Calculated properties

According to DFT-PBEsol, TiNiCu$_{2}$ (#129) has an atomic volume of 12 Å³/atom.
At the DFT-r2SCAN level, Hf$_{2}$RuAu (#225) (lattice fixed to that of Hf$_{2}$RuCu) shows a DOS near E$_{F}$ (about ±0.2 eV) of 0.689 states/eV per atom and an average Fermi velocity of 5.395 10⁵ m/s.
According to SCAN, Be$_{2}$Cd$_{3}$STe$_{4}$ (#44) (remark: doubtful: it includes the strain energy of another functional's geometry) has a formation energy of -0.5 eV atom⁻¹.
According to HSE06+D3(BJ), Hg2Te2Se3S (Cm) (-0.75% biaxial strain in the (001) plane) (remark: without LO-TO splitting) has a top zone-centre optical mode of 317 cm⁻¹.
In the lab, SiO2 (P3221) shows a volume of 12.57 Å³/atom (diffraction). At the rigid-ion Morse (force field) level, SiO$_{2}$ (#33) (remark: doubtful) shows an atomic volume of 15 Å³/atom.
At the DFT-HSE06 level, In$_{2}$AlAs$_{2}$Sb (#44) shows a calculated band gap E$_{g}$ of 0.7 eV.
At the TM level, Hf3ZrO8 (P-4m2) (-2.25% biaxial strain in the (100) plane) shows a calculated min. direct gap of 4.348 eV.
At the DFT-PBEsol level, B$_{2}$PN (#160) shows a formation energy of -0.4 eV atom⁻¹.
According to DFT-r2SCAN, PtAgBi$_{2}$ (#164) has a DOS near E$_{F}$ (about ±0.4 eV) of 0.350 states/eV per atom.
At the DFT-PBEsol level, V$_{7}$Pt (#229) (remark: without LO-TO splitting) shows a top zone-centre optical mode of 310 cm⁻¹.
According to PET-OMAD-S (machine-learned potential), α-PbBiVO$_{5}$ (-1% uniaxial strain parallel to [001]) has an atomic volume of 16 Å³/atom.
According to DFT-HSE06, HfMo2N2 (Immm) has a DOS near E$_{F}$ (about ±0.2 eV) of 0.329 states/eV per atom.
According to DFT-HSE06, CaAsPN$_{4}$ (#9) has a calculated band gap E$_{g}$ of 4.5 eV.
According to rVV10, GaCl (#63) has an atomic volume of 26 Å³/atom.
At the r2SCAN+D3(BJ) level, Sr2CdMoO6 (I4/m, No. 87) (remark: doubtful) shows an orientationally averaged effective hole mass (harmonic average) of 4.097 m_e.
At the r2SCAN+rVV10 level, NbRhCu$_{4}$ (#216) (3 GPa) shows a DOS near E$_{F}$ (about ±0.2 eV) of 0.290 states/eV per atom.
At the vdW-DF-cx level, BaB$_{2}$SiO$_{6}$ (#148) (remark: doubtful: it includes the strain energy of another functional's geometry) shows a formation energy of -2.9 eV atom⁻¹.
According to DFT-PBEsol, BaRu$_{2}$AsP (#107) has a c$_{33}$ of 95.90 GPa, a c$_{44}$ of 38.28 GPa, a direction-averaged Drude plasma frequency of 3.185 eV, an ω$_{p}$ (basal plane) of 3.394 eV, a Drude plasma frequency for light polarized along c of 2.719 eV and a ⟨ρλ⟩ (orientational average) of 24.25 10⁻¹⁶ Ω m².
At the DFT-r2SCAN level, Al$_{2}$InP$_{3}$ (#182) ((10$\bar{1}$0) in-plane biaxial strain of -3.6%) shows a DOS near E$_{F}$ (about ±0.4 eV) of 0.221 states/eV per atom, a strain energy per atom of 26.86 meV/atom and an average in-plane stress (σ$_{xx}$ + σ$_{yy}$)/2 (tensile > 0) of -7.042 GPa.
According to EAM (force field), Au$_{5}$Pb (#155) has a c$_{44}$ of 14.75 GPa, a Hill-averaged Poisson ratio of 0.471, an isotropic aggregate V$_{P}$ of 2.711 km s⁻¹, a polycrystalline transverse sound velocity of 0.633 km s⁻¹ and a Θ$_{D}$ (elastic) of 80.56 K.
At the DFT (LDA) level, Al$_{5}$P$_{3}$O$_{3}$ (#25) shows an electron effective mass m* of 0.35 m_e.
At the DFT-PBEsol level, Li$_{2}$Na$_{2}$SeTe (#99) shows a lowest zone-centre optic mode frequency (negative when imaginary) of -141.4 cm⁻¹, a mean clamped-ion dielectric constant of 5.323 and a n$_{∞}$ (orientational average) of 2.307.
According to DFT-r2SCAN, BeZnSe2 (Pmn21) has a mean clamped-ion dielectric constant of 5.986 and a n$_{∞}$ (orientational average) of 2.447.
According to DFT-HSE06, Ni$_{2}$InF$_{8}$ (#12) (lattice fixed to that of Pd$_{2}$InF$_{8}$) has a calculated band gap E$_{g}$ of 0.0 eV.
According to mTASK, GaAlS2Se (Cm) has an electron effective mass m* of 0.44 m_e.
According to DFT (LDA), FeN$_{2}$ (#58) has a DOS near E$_{F}$ (about ±0.2 eV) of 0.848 states/eV per atom and a largest local spin magnetic moment μ$_{spin}$ of 0.000 Bohr magnetons.
In the lab, unstrained HgTe (F-43m) shows a thermal conductivity of 0.02 W/(cm K). According to PET-MAD-S 1.6 (machine-learned potential), cubic HgTe (#216) (-0.5% uniaxial strain parallel to [110]) has an average lattice thermal conductivity at 300 K of 1.356 W m-1 K-1 and an average κ$_{L}$ at 300 K (isotopically pure) of 1.360 W m-1 K-1.
According to DFT-PBEsol, Sr$_{3}$STe$_{2}$ (#164) (lattice fixed to that of Ba$_{3}$STe$_{2}$) has a calculated band gap E$_{g}$ of 1.9 eV.
At the DFT-r2SCAN level, Al$_{3}$InS$_{6}$ (#8) ((001) in-plane biaxial strain of +1%) (remark: without LO-TO splitting) shows a top zone-centre optical mode of 514 cm⁻¹.
According to BEEF-vdW, LiTiPdTl (F-43m) has a formation energy of -0.2 eV atom⁻¹.
At the SCAN0 level, Li$_{2}$MgZrSe$_{4}$ (#10) shows a calculated band gap E$_{g}$ of 2.2 eV.
At the DFT-HSE06 level, Sr4NiPtCu2P4 (Imm2) (+1% biaxial strain in the (001) plane) (remark: doubtful) shows a DOS near E$_{F}$ (about ±0.4 eV) of 0.192 states/eV per atom.